When LiGaO2 (P41212) is calculated with LDA (remark: doubtful: it includes the strain energy of another functional's geometry), the energy of formation is -2.20 eV per atom.

We ran MS2 on Hf₂TiNiSi₄ (Pm, monoclinic) (remark: doubtful: it includes the strain energy of another functional's geometry) and found that its energy of formation is -0.44 eV per atom.

We ran SevenNet-l3i5 (machine-learned potential) on RuNiSi2 (P4/mmm) and found that its energy of formation is -0.48 eV per atom.

When GeSb₂S₄ (R3m, rhombohedral) is calculated with LDA (remark: doubtful: it includes the strain energy of another functional's geometry), the energy of formation is -0.30 eV per atom.

When ZrTiO4 (Pbcn) is measured, the formation enthalpy is -2024.1 kJ/mol (298 K). We ran TPSS on ZrTiO₄ (P2/c, monoclinic) (remark: doubtful: it includes the strain energy of another functional's geometry) and found that its energy of formation is -3.25 eV per atom.

We ran r²SCAN on GaAlAs2 (Cm) (remark: doubtful: it includes the strain energy of another functional's geometry) and found that its energy of formation is -0.54 eV per atom.

We ran WC on Sn₄Si₄C₅Ge₃ (Pm, monoclinic) (remark: doubtful: it includes the strain energy of another functional's geometry) and found that its energy of formation is 0.48 eV per atom.

When Sn₇ZnO₈ (Cm, monoclinic) is calculated with PBE+D3(BJ), the energy of formation is -1.32 eV per atom.

When CrMnB₈ (C2/m, monoclinic) is calculated with BLYP (remark: doubtful: it includes the strain energy of another functional's geometry), the energy of formation is -0.21 eV per atom.

When HfTiC2 (P4/mmm) is calculated with PW91 (remark: doubtful: it includes the strain energy of another functional's geometry), the energy of formation is -0.90 eV per atom.

When MoB2 (hexagonal, P6/mmm) is measured, the formation enthalpy is -96.3 kJ/mol (298 K). We ran PET-OMat-S (machine-learned potential) on beta-MoB₂ and found that its energy of formation is -0.44 eV per atom.

We ran LDA on CsKSBr3I3 (R3m) and found that its energy of formation is -1.12 eV per atom.

We ran r2SCAN+D3(BJ)-ATM on Li₃Al₂GaO₆ (C2/m, monoclinic) and found that its energy of formation is -2.74 eV per atom.

When Sr₃CdFe₂O₆ (C2/m, monoclinic) is calculated with revPBE (remark: doubtful: it includes the strain energy of another functional's geometry), the energy of formation is -1.75 eV per atom.

We ran LDA on AlIn₃O₆ (R3, rhombohedral) and found that its energy of formation is -2.16 eV per atom.

We ran PET-OMat-S (machine-learned potential) on NbW₃Se₂S₂Te₄ (Pm, monoclinic) (remark: doubtful: it includes the strain energy of another functional's geometry) and found that its energy of formation is -0.41 eV per atom.

We ran GGA-PBE on Pb₂ZrTiO₆ (P4/mmm, tetragonal) and found that its energy of formation is -2.37 eV per atom.

We ran GGA-PBE on Y4Hf3SnO14 (R-3m) and found that its energy of formation is -3.32 eV per atom.

In the lab, InSb (F-43m) shows a formation enthalpy of -30.5 kJ/mol. We ran PBEsol+D3 on wurtzite InSb (P63mc) (remark: doubtful: it includes the strain energy of another functional's geometry) and found that its energy of formation is -0.07 eV per atom.

When CsKB₆H₆ (F4̄3m, cubic) is calculated with GGA-PBEsol, the energy of formation is -0.29 eV per atom.

When Ga₄Al₃PAs₆ (R3m, rhombohedral) is calculated with GGA-PBEsol, the energy of formation is -0.37 eV per atom.

We ran GGA-PBE on AlWCN (P3m1) and found that its energy of formation is -0.24 eV per atom.

We ran LDA on Mg₂Zn₂S₃Se (P3m1, trigonal) (remark: doubtful: it includes the strain energy of another functional's geometry) and found that its energy of formation is -1.13 eV per atom.

We ran PET-OMat-S (machine-learned potential) on LaCI (C2/m) (remark: doubtful: it includes the strain energy of another functional's geometry) and found that its energy of formation is -1.01 eV per atom.